DFT results

WC gives orthorhombic In2AlSbAs2 (space group Imm2) a θ_D from elastic constants of 252.6 K.
revPBE gives monoclinic Ag2CaO2 (silver calcium oxide) (space group C2/c) a θ_D from elastic constants of 193.3 K.
PBEsol predicts that In4PAs3 (space group Amm2) (remark: doubtful) has a θ_D from elastic constants of 229.9 K.
PBEsol predicts that TaVC2 (space group P4/mmm) has a θ_D from elastic constants of 708.5 K.
PBEsol predicts that bcc Mo has a θ_D from elastic constants of 467.2 K. As measured, Mo (Im-3m) has a Debye temperature of 460 K (calorimetric, low-temperature specific heat).
PBEsol predicts that orthorhombic Si3Ge2Sn (space group Imm2) has a θ_D from elastic constants of 388.2 K.
PBE gives trigonal GaAlAsSb (space group P3m1) a θ_D from elastic constants of 298.5 K.
GFN1-xTB (tight binding) predicts that monoclinic InAl5P6 (indium aluminum phosphide) (space group Cm) has a θ_D from elastic constants of 414.4 K.